Sm3Pt7Sb4 (C2/m): theory against experiment

Volume
- calculated, r2SCAN: 20.59 Å³/atom
- measured: 20.12 Å³/atom (diffraction)